First-principles data

Sc3Pt2Zn (space group P4/mmm) by HSE06 → bulk modulus B_0 113 GPa
ordered Au₂Te₀.₅Se₀.₅ (space group No. 99) by vdW-DF3-opt1 → bulk modulus B_0 33 GPa
Pd₃Se₂ (space group No. 155) by PBEsol → bulk modulus B_0 108 GPa
Ta₃Ni₂ (space group No. 139) by PBEsol → bulk modulus B_0 222 GPa
ZrMo₃Ga₂C₂ (space group No. 156) by SevenNet-l3i5 (machine-learned potential) → bulk modulus B_0 157 GPa
CdAs₂ (cadmium diarsenide) (space group No. 33) by r2SCAN → bulk modulus B_0 50 GPa
Sc₃RhNi₂ (space group No. 123) by MACE-MPA-0 (machine-learned potential) → bulk modulus B_0 115 GPa
Al6P4AsSb (space group P3m1) by PBEsol → bulk modulus B_0 77 GPa
Co₃PtN (space group No. 221) by PBEsol → bulk modulus B_0 266 GPa
MgCd2ZnS4 (space group P-42m) by PET-OMAD-S (machine-learned potential) → bulk modulus B_0 62 GPa
Ge₆S₂Se₃Te (space group No. 12) by PBEsol → bulk modulus B_0 48 GPa
ordered Ge₀.₇₅Si₀.₂₅O₂ (space group No. 65) by PET-OMAD-S (machine-learned potential) → bulk modulus B_0 237 GPa
Cd₂AsCl (space group No. 122) by HISS → bulk modulus B_0 35 GPa
NaLiS (space group P4/nmm) by PBEsol → bulk modulus B_0 37 GPa
RbSiH₃ (rubidium silanide) (space group No. 11) by PET-OMAD-S (machine-learned potential) → bulk modulus B_0 11 GPa
ordered Al₀.₅Ga₀.₅As₀.₂₅Sb₀.₇₅ (space group No. 25) by PET-MAD-S 1.6 (machine-learned potential) → bulk modulus B_0 54 GPa
Hf₃V₂CN₄ (space group No. 156) by PET-OMat-S (machine-learned potential) → bulk modulus B_0 261 GPa
LaCuGa (space group No. 12) by PBEsol → bulk modulus B_0 65 GPa
ordered PbSe₀.₂₅S₀.₅Te₀.₂₅ (space group No. 12) by PET-MAD-S 1.6 (machine-learned potential) → bulk modulus B_0 49 GPa
LaPtSb (space group No. 156) by HSE06 → bulk modulus B_0 96 GPa
MgH₄O₂I₂ (space group No. 12) by SevenNet-l3i5 (machine-learned potential) → bulk modulus B_0 17 GPa
ordered GaP₀.₄Sb₀.₆ (space group No. 119) by PET-MAD-S 1.6 (machine-learned potential) → bulk modulus B_0 58 GPa
La₂AgC (space group No. 166) by MACE-MPA-0 (machine-learned potential) → bulk modulus B_0 41 GPa
Ta₄WC₂N₃ (space group No. 156) by PBEsol → bulk modulus B_0 355 GPa
Be₄SO₃ (space group No. 215) by HSE06 → bulk modulus B_0 174 GPa
BaB2HfO6 (space group R-3) by MACE-MPA-0+D3(BJ) (machine-learned potential) → bulk modulus B_0 99 GPa
Pt2CuZn (space group P4/mmm) by HSE06 → bulk modulus B_0 191 GPa
TlGaAl3As5 (space group Imm2) by SevenNet-0 (machine-learned potential) → bulk modulus B_0 59 GPa
VWRhAu (space group No. 47) by HSE12 → bulk modulus B_0 272 GPa
Ba5Se4Te (space group Immm) by PET-OMat-S+D3(BJ) (machine-learned potential) → bulk modulus B_0 36 GPa
YPd4Ag (space group F-43m) by PET-OMat-S (machine-learned potential) → bulk modulus B_0 122 GPa
zinc-blende InP (space group F-43m) by PET-OMAD-S (machine-learned potential) → bulk modulus B_0 63 GPa; vs lab value: bulk modulus = 71.1 GPa